Calculated properties

| Formula | Space group | Case | measured | Functional | Average volume per atom [Å³ per atom] |
|---|---|---|---|---|---|
| Al3InP2As2 | Fmm2 | - | - | PET-OMAD-S (machine-learned potential) | 22.8 |
| tin (Sn) | Ia-3 | - | Sn (I41/amd): volume = 27.06 Å³/atom (298 K, diffraction) | DFT (PBEsol) | 31.2 |
| indium iron gallium oxide (InFe<sub>2</sub>GaO<sub>6</sub>) | P-3m1 | (10-10)-plane biaxial strain: -0.75% | - | MACE-MPA-0 (machine-learned potential) | 11.6 |
| Ga2 N1 P1 | R3m | - | - | DFT (r2SCAN) | 15.7 |
| Ge1 Hf1 Te4 | Cmc2<sub>1</sub> | - | volume = 29.03 Å³/atom (290 K, diffraction) | DFT (LDA) | 27.4 |
| ordered Ga<sub>0.5</sub>Al<sub>0.5</sub>As | Cm | - | - | DFT (LDA) | 22.1 |
| Ge1 S4 Se4 Sn2 Ti1 | C2 | - | - | DFT (PBEsol) | 26.9 |
| MgHgBr4 | P-4m2 | - | - | PBE+D3 | 32.8 |
| scandium gallium nitride (Sc<sub>2</sub>GaN<sub>3</sub>) | Immm | - | - | PET-OMat-S (machine-learned potential) | 11.0 |
| niobium platinum selenide (NbPtSe<sub>4</sub>) | P2/m | - | - | PBE+D3(BJ) | 21.4 |
| K1 O6 Rb1 Sb2 | P4/mmm | - | - | DFT (PBE) | 14.0 |
| wurtzite CdSe | P63mc | +1% uniaxial strain along [0001] | unstrained CdSe (P63mc): volume = 28.05 Å³/atom (diffraction) | Stillinger-Weber (force field) | 27.8 |
| ordered CaCl<sub>0.4</sub>Br<sub>1.6</sub> | P4/n | - | - | PET-MAD-S 1.6 (machine-learned potential) | 27.6 |
| Ge1 Hf1 Ni1 Si1 | Pmn2<sub>1</sub> | (010)-plane biaxial strain: +1.2% | - | DFT (PBEsol) | 14.8 |
| Ni-Ag-Sn compound Ni<sub>2</sub>AgSn | Fm-3m | ε_[111] = -1.5%, uniaxial | - | PET-MAD-S 1.6 (machine-learned potential) | 14.4 |
| magnesium silicon arsenide (MgSiAs<sub>2</sub>) | R-3m | - | - | DFT (PBE) | 19.3 |
| As3 Bi1 Cd6 | R-3m | - | - | MACE-MPA-0 (machine-learned potential) | 27.9 |
| Ba2 I2 O1 | Cmmm | ε_[010] = -1%, uniaxial | - | WC | 33.5 |
| Cu-Ni compound CuNi | P-6m2 | P = 7.5 GPa | - | MACE-MPA-0 (machine-learned potential) | 10.9 |
| hafnium zirconium niobium nitride (HfZrNbN<sub>3</sub>) | P3m1 | - | - | DFT (PBE) | 11.6 |
| C6 Si5 Sn1 | R3 | (0001)-plane biaxial strain: -1.6% | - | MACE-MPA-0 (machine-learned potential) | 11.1 |
| silver indium tin antimonide (Ag<sub>3</sub>In<sub>3</sub>SnSb) | Pm | (010)-plane biaxial strain: +1.2% | - | DFT (r2SCAN) | 24.1 |
| Br1 Pb1 S2 Sb1 | C2/m | - | - | DFT (PBEsol) | 27.6 |
| SiC | P-6m2 | - | SiC (R3m): volume = 10.35 Å³/atom (diffraction) | non-SCC DFTB (tight binding) | 11.6 |
| ordered W<sub>0.75</sub>Mo<sub>0.25</sub>Te<sub>2</sub> | P-6m2 | ε_[11-20] = +2.4%, uniaxial | - | rev-vdW-DF2 | 25.8 |
| barium lead tin oxide (BaPbSn<sub>2</sub>O<sub>6</sub>) | Pmm2 | - | - | PBE+U | 14.9 |
| S1 Se3 Te1 Zn5 | Imm2 | (001)-plane biaxial strain: +1.6% | - | PET-OMAD-S (machine-learned potential) | 23.1 |
| ordered Sc<sub>0.5</sub>Ga<sub>0.5</sub>N | P3m1 | (11-20)-plane biaxial strain: +3% | - | DFT (LDA) | 12.9 |
| Fe1 Gd1 Ge2 O7 | Cmme | - | - | PBE+U | 11.9 |
| ordered Si<sub>0.5</sub>Ge<sub>0.25</sub>Sn<sub>0.25</sub> | P-4m2 | ε_[110] = +0.8%, uniaxial | - | DFT (PBE) | 24.9 |
| Sr2PbZrO6 | Fm-3m | - | - | DFT (PBEsol) | 14.5 |
| S1 Se1 W1 | P-3m1 | (0001)-plane biaxial strain: +1.2% | - | PBE+D3(BJ) | 19.0 |